{"compound": "Li2AgBi", "space_group": "F-43m", "system": "compare: mixture", "experiment": "volume = 19.10 Å³/atom (diffraction)", "method": "DFT-LDA", "volume in LDA [Å³ per atom]": 18.20, "formation energy in LDA [eV per atom]": -0.404}
{"compound": "In1 Na3 O5 Th1", "space_group": "Cm", "system": "compare: mixture", "method": "DFT-LDA", "volume in LDA [Å³ per atom]": 13.12, "formation energy in LDA [eV per atom]": -2.419}